{"formula": "WMoO6", "sg": "P4mm", "case": "at 3 GPa", "xc": "PBE", "remark": "without LO-TO splitting", "highest Γ-point phonon frequency [cm-1]": 1012}
{"formula": "HfGeO4", "sg": "Pmn2_1", "xc": "MACE-MPA-0 (machine-learned potential)", "remark": "without LO-TO splitting", "highest Γ-point phonon frequency [cm-1]": 760}
{"formula": "CdHgZnS3", "sg": "P3m1", "xc": "PBE+D3(BJ)", "remark": "without LO-TO splitting", "highest Γ-point phonon frequency [cm-1]": 323}
{"formula": "CuSe", "sg": "P4_2/mmc", "measured": "CuSe (hexagonal CuSe, P63/mmc): highest zone-centre phonon 262 cm⁻¹ (powder, micro-Raman spectroscopy)", "xc": "AM05+U", "remark": "without LO-TO splitting", "highest Γ-point phonon frequency [cm-1]": 236}
{"formula": "CaF2-type CoSi2", "case": "pressure: 15 GPa", "xc": "GFN1-xTB (tight binding)", "remark": "without LO-TO splitting", "highest Γ-point phonon frequency [cm-1]": 405}
{"formula": "KScO2", "sg": "R-3m", "case": "biaxial ε_∥ = -1.6%, (0001) plane", "xc": "PBE", "remark": "without LO-TO splitting", "highest Γ-point phonon frequency [cm-1]": 522}
{"formula": "ZnSiN2", "sg": "P3m1", "xc": "LDA", "remark": "without LO-TO splitting", "highest Γ-point phonon frequency [cm-1]": 1018}
{"formula": "zincblende TaC", "xc": "PBEsol", "remark": "without LO-TO splitting", "highest Γ-point phonon frequency [cm-1]": 654}
{"formula": "ordered In0.5Ga0.5P0.5As0.5", "sg": "P3m1", "case": "(11-20) biaxial strain, ε_∥ = +1%, ε_⊥ = 0", "xc": "PET-OMat-S+D3(BJ) (machine-learned potential)", "remark": "without LO-TO splitting", "highest Γ-point phonon frequency [cm-1]": 328}
{"formula": "ordered Cd0.5Zn0.5Se0.5Te0.5", "sg": "P3m1", "xc": "PBEsol", "remark": "without LO-TO splitting", "highest Γ-point phonon frequency [cm-1]": 185}
{"formula": "diamond (C)", "case": "biaxial ε_∥ = -2%, (001) plane", "measured": "unstrained C (diamond, Fd-3m): highest zone-centre phonon 1332 cm⁻¹ (single crystal, T2g, Raman)", "xc": "AIREBO (force field)", "remark": "without LO-TO splitting", "highest Γ-point phonon frequency [cm-1]": 1735}
{"formula": "ZrWC2", "sg": "R-3m", "xc": "LDA", "remark": "without LO-TO splitting", "highest Γ-point phonon frequency [cm-1]": 686}
{"formula": "ordered Ta0.5Nb0.5C", "sg": "P-6m2", "case": "pressure: 5 GPa", "xc": "PET-OMAD-S (machine-learned potential)", "remark": "without LO-TO splitting", "highest Γ-point phonon frequency [cm-1]": 672}
{"formula": "NbRu2Mo", "sg": "P4mm", "xc": "PET-OMat-S (machine-learned potential)", "remark": "without LO-TO splitting", "highest Γ-point phonon frequency [cm-1]": 217}
{"formula": "Hf2AlC3", "sg": "P-3m1", "xc": "SevenNet-l3i5 (machine-learned potential)", "remark": "without LO-TO splitting", "highest Γ-point phonon frequency [cm-1]": 663}
{"formula": "Pb2BiNbO6", "sg": "P4/mmm", "xc": "SevenNet-l3i5 (machine-learned potential)", "remark": "without LO-TO splitting", "highest Γ-point phonon frequency [cm-1]": 638}
{"formula": "ordered W0.5Mo0.5S2", "case": "2D form, in-plane strain: +2.25%, biaxial", "xc": "GFN1-xTB (tight binding)", "remark": "without LO-TO splitting", "highest Γ-point phonon frequency [cm-1]": 418}
{"formula": "Hf2ZrSSe5", "sg": "P3m1", "case": "+1.6% biaxial strain in the (0001) plane", "xc": "PBE+D3(BJ)", "remark": "without LO-TO splitting", "highest Γ-point phonon frequency [cm-1]": 302}
{"formula": "rocksalt CsCl", "sg": "Fm-3m", "measured": "CsCl (Pm-3m): highest zone-centre phonon 101 cm⁻¹ (film, far-infrared transmission)", "xc": "PBEsol", "remark": "without LO-TO splitting", "highest Γ-point phonon frequency [cm-1]": 99}
{"formula": "ordered Sc0.8In0.2N", "sg": "R-3m", "xc": "PBEsol", "remark": "without LO-TO splitting", "highest Γ-point phonon frequency [cm-1]": 639}
{"formula": "SnGeO4", "sg": "Cmmm", "case": "+1% uniaxial strain along [100]", "xc": "PBE", "remark": "without LO-TO splitting", "highest Γ-point phonon frequency [cm-1]": 737}
{"formula": "TaNbP2", "sg": "Pmm2", "xc": "PET-OMat-S (machine-learned potential)", "remark": "without LO-TO splitting", "highest Γ-point phonon frequency [cm-1]": 381}
{"formula": "CuIn2Sn2", "sg": "I4/mmm", "xc": "optB88-vdW", "remark": "without LO-TO splitting", "highest Γ-point phonon frequency [cm-1]": 134}
{"formula": "Ba2TiPbO6", "sg": "P4/mmm", "xc": "SevenNet-0 (machine-learned potential)", "remark": "without LO-TO splitting", "highest Γ-point phonon frequency [cm-1]": 618}